double perovskite barium zinc tungstate / HSE06+D3 / a-axis length 8.044 Å; vs observed: a = 8.118 Å (diffraction)
diamond-cubic Ge [Fd-3m], on the r2SCAN structure / B3LYP / calculated minimum direct band gap 0.77 eV
hexagonal Ce-Ni-Al compound CeNi2Al3 [#191] / r²SCAN+D3 / a-axis length 5.233 Å / c lattice constant 4.005 Å; vs observed: a = 5.28, c = 4.04 Å (CaCu5 type superstructure)
CdSiP2 [I-42d] / r²SCAN+D4 / highest Γ phonon frequency (with NAC) 510 cm⁻¹
MoB-type tungsten monoboride / SCAN / shear modulus (isotropic average) 206 GPa / tensile modulus (isotropic) 522 GPa / orientation-averaged Poisson's ratio 0.263 / elastic stiffness constant C11 597 GPa / elastic stiffness constant C12 252 GPa / elastic stiffness constant C13 249 GPa; vs observed: WB (β, orthorhombic Bf CrB-type, Cmcm): Young's modulus = 608 GPa
monoclinic KEuPSe4 [#11] / vdW-DF3-opt2 / mean atomic volume 28.1 Å3/atom; vs observed: volume = 29.30 Å³/atom (173 K, diffraction)
EuMg2Sb2 [P-3m1] / B3LYP / a-axis length 4.752 Å / c lattice constant 7.895 Å; vs observed: a = 4.653, c = 7.667 Å (trigonal CaAl2Si2-type, single crystal, 6.6 K, single-crystal neutron diffraction)
indium arsenide / revPBE / longitudinal sound speed c_l 3.87 km/s / transverse sound velocity 2.18 km/s / Debye temperature θ_D 230 K; vs observed: longitudinal speed of sound = 4.2 km/s, transverse speed of sound = 2.35 km/s, Debye temperature = 248 K (cubic, 300 K)
cubic potassium tantalate / optB86b-vdW (remark: without LO-TO splitting) / highest Γ-point phonon frequency 528 cm⁻¹; vs observed: highest zone-centre phonon = 543 cm⁻¹ (powder, 300 K, infrared reflectivity)
orthorhombic cadmium antimonide [#61] / MS2 / bulk modulus B_0 48 GPa
spinel tricobalt tetrasulfide / HSE06 (remark: in its own antiferromagnetic order) / net magnetization 0.00 μ_B/atom
delafossite PdCrO2 / LAK / elastic stiffness constant C33 494 GPa / elastic stiffness constant C44 44.8 GPa / elastic stiffness constant C66 81.1 GPa
scheelite-type calcium molybdate / r²SCAN+D3 / a-axis length 5.204 Å / c lattice constant 11.318 Å; vs observed: a = 5.228, c = 11.438 Å (tetragonal scheelite, powder XRD)
cubic Cr23C6 (chromium carbide) [#225] / vdW-DF-cx / net magnetization 0.00 μ_B/atom
trigonal lithium hexafluorozirconate / r²SCANh / calculated electronic band gap 8.67 eV
cubic potassium telluride [#225] / AM05 / a-axis length 8.178 Å; vs observed: a = 8.17 Å (cF12)